ZnGeN<sub>2</sub> (space group R3m), P = 5 GPa
functional: PET-MAD-S 1.6 (machine-learned potential)
volume: 11.2 Å³ per atom
experiment: ZnGeN2 (Pna21) at ambient pressure: volume = 11.40 Å³/atom (diffraction)

MoSnS4 (space group Cmmm), at 2 GPa
functional: r2SCAN
volume: 20.7 Å³ per atom

FeRuCo2Ni2 (space group Pm), -1% uniaxial strain along [010]
functional: PBE
volume: 11.5 Å³ per atom

B2 MgAg (space group Pm-3m), at 16 GPa
functional: PBE+D3
volume: 15.4 Å³ per atom
experiment: MgAg (Pm-3m) at ambient pressure: volume = 17.64 Å³/atom (diffraction)

CoPd (space group P-6m2), -0.75% uniaxial strain along [0001]
functional: MACE-MPA-0 (machine-learned potential)
volume: 13.4 Å³ per atom

tetragonal ZrSrO<sub>3</sub>, ε_[001] = -1.6%, uniaxial
functional: rigid-ion Morse (force field)
volume: 14.0 Å³ per atom
experiment: unstrained ZrSrO3 (Pnma): volume = 13.79 Å³/atom (diffraction)

Al<sub>2</sub>NiRu (space group P4/mmm)
functional: PET-OMat-S (machine-learned potential)
volume: 12.9 Å³ per atom

MnTe (space group P6<sub>3</sub>/mmc)
functional: PBE
remark: not the ground state
volume: 22.9 Å³ per atom
experiment: MnTe (Fm-3m): volume = 26.73 Å³/atom (diffraction)

TiZrO<sub>4</sub> (space group Pc), biaxially strained by -3.6% in the (010) plane
functional: CHGNet 0.3.0 (machine-learned potential)
volume: 11.0 Å³ per atom

Mo<sub>2</sub>Hf<sub>4</sub>BN (space group P-3m1)
functional: PET-OMAD-S (machine-learned potential)
volume: 15.6 Å³ per atom

SnSi3O8 (space group R3m)
functional: LDA
volume: 19.0 Å³ per atom

Y<sub>3</sub>Si<sub>6</sub>N<sub>11</sub> (space group P4bm)
functional: PET-MAD-S 1.6 (machine-learned potential)
volume: 11.8 Å³ per atom

Co<sub>8</sub>GeSi<sub>7</sub> (space group R3)
functional: GFN1-xTB (tight binding)
volume: 11.6 Å³ per atom

Sn<sub>3</sub>CdS<sub>2</sub>Se<sub>2</sub> (space group R-3m), biaxially strained by +1% in the (0001) plane
functional: PET-OMAD-S (machine-learned potential)
volume: 24.1 Å³ per atom

Mg2HfSiO6 (space group R3), +2.4% uniaxial strain along [0001]
functional: PBE
volume: 10.4 Å³ per atom

BaCaTi2O6 (space group Fm-3m), -0.75% biaxial strain in the (111) plane
functional: PBEsol
volume: 11.9 Å³ per atom